{"formula": "vacancy-ordered double perovskite Cs2PbCl6", "xc": "MACE-MPA-0 (machine-learned potential)", "volume [Å³/atom]": 36.4, "experiment": "volume 31.57 Å³/atom (diffraction)"}
{"formula": "CdHfCl6", "sg": "R-3m", "xc": "rev-vdW-DF2", "volume [Å³/atom]": 34.7}
{"formula": "TaWMo", "sg": "P3m1", "xc": "EAM (force field)", "volume [Å³/atom]": 16.4}
{"formula": "NiSn", "sg": "Pnma", "xc": "SevenNet-l3i5 (machine-learned potential)", "remark": "doubtful: it relaxed to a cell whose proportions differ from the given one's by over 8%", "volume [Å³/atom]": 16.5, "experiment": "NiSn (P63/mmc): volume 18.18 Å³/atom (diffraction)"}
{"formula": "Sc5AlN6", "sg": "P31m", "xc": "DFT-PBEsol", "volume [Å³/atom]": 12.7}
{"formula": "MgPbO2", "sg": "P4mm", "xc": "r2SCAN+rVV10", "volume [Å³/atom]": 17.4}
{"formula": "CsKAgBiI2Br4", "sg": "I-4m2", "xc": "PET-OMAD-S (machine-learned potential)", "volume [Å³/atom]": 37.1}
{"formula": "ordered Cd0.5Hg0.5Te", "sg": "P3m1", "xc": "DFT-PBEsol", "volume [Å³/atom]": 34.5}
{"formula": "α′-Ag3In", "xc": "PET-OMAD-S (machine-learned potential)", "volume [Å³/atom]": 17.8, "experiment": "volume 17.79 Å³/atom (diffraction)"}
{"formula": "CaPbB4C4", "sg": "I422", "xc": "DFT-PBEsol", "volume [Å³/atom]": 11.6}
{"formula": "HfZr2NbO8", "sg": "Cmm2", "xc": "MACE-MPA-0 (machine-learned potential)", "volume [Å³/atom]": 12.9}
{"formula": "ordered Na0.5Li0.5NbO3", "sg": "R3", "xc": "PET-OMat-S (machine-learned potential)", "volume [Å³/atom]": 12.0}
{"formula": "H2Cd2O2BrCl", "sg": "P3m1", "xc": "DFT-PBEsol", "volume [Å³/atom]": 15.4}
{"formula": "Bh CoPt", "sg": "P-6m2", "xc": "MEAM (force field)", "volume [Å³/atom]": 13.6, "experiment": "CoPt (P4/mmm): volume 13.34 Å³/atom (diffraction)"}
{"formula": "Ga3AsP2", "sg": "Cc", "xc": "DFT-PBE", "volume [Å³/atom]": 21.7}
{"formula": "ordered Ba0.5Sr0.5ZrO3", "sg": "Imm2", "xc": "SevenNet-l3i5 (machine-learned potential)", "volume [Å³/atom]": 14.9}